Computed values

As measured, WO3 (P21/c) has a band gap of 2.8 eV (n-type). A neutral missing oxygen atom (VO) (next to 2 W) in tetragonal WO3 in P4/nmm (32 atoms per supercell) was studied in RPBE, where its theoretical widest gap near the Fermi level equals 0.891 eV and its theoretical gap between filled and empty levels equals 0.000 eV. Within HSE06, a neutral missing oxygen atom (VO) (next to 2 Ti) in monoclinic Ti2BiLiO6 in Pm (30 atoms per supercell) (remark: doubtful) is found to have a theoretical widest gap near the Fermi level of 2.282 eV. In experiments on undoped Cu2O (Pn-3m), the band gap is 2.1 eV (298 K). Within r2SCAN, a substitutional nitrogen impurity at the oxygen site (NO) in cuprite (Cu2O) (with 25% nitrogen) is found to have a theoretical widest gap near the Fermi level of 0.992 eV and a theoretical gap between filled and empty levels of 0.000 eV. Within SCAN, a substitutional oxygen impurity at the nitrogen site (ON) (site 2 of 8) in monoclinic Ge2SiN4 in Pm (with 12.5% oxygen) is found to have a theoretical widest gap near the Fermi level of 1.740 eV and a theoretical gap between filled and empty levels of 0.000 eV. As measured, undoped SiC (4H, P63mc) has a band gap of 3.2 eV (300 K). A substitutional phosphorus impurity at the carbon site (PC) (site 5 of 5) in trigonal SiC in P3m1 (1/20 substitution) was studied in HSE06 (remark: doubtful: the moment doesn't fit the electron count, so bands are partly filled on this k-mesh), where its theoretical widest gap near the Fermi level equals 2.135 eV, its theoretical gap between filled and empty levels equals 0.000 eV, its net spin moment of the cell equals 0.500 μB and its largest spin moment on one atom equals 0.014 μB. A neutral N-on-Al antisite (site 3 of 3) in InGa2Al3N6 in Pm (24-atom cell) was studied in HSE06@PBE, where its theoretical widest gap near the Fermi level equals 2.034 eV and its theoretical gap between filled and empty levels equals 2.034 eV. Within rev-vdW-DF2, a neutral missing lead atom (VPb) (site 1 of 3) in tetragonal PbMgO2 in P4mm (24 atoms per supercell) is found to have a theoretical widest gap near the Fermi level of 0.743 eV and a theoretical gap between filled and empty levels of 0.000 eV. As measured, Zn2MgO3 (alloy, P63mc) has a band gap of 3.99 eV (film, optical transmission). A neutral missing oxygen atom (VO) (site 1 of 3) in orthorhombic Zn2MgO3 in Imm2 (+1% biaxial strain in the (100) plane (cubic {110}), 30-atom supercell) was studied in WC, where its theoretical widest gap near the Fermi level equals 2.165 eV and its theoretical gap between filled and empty levels equals 2.165 eV.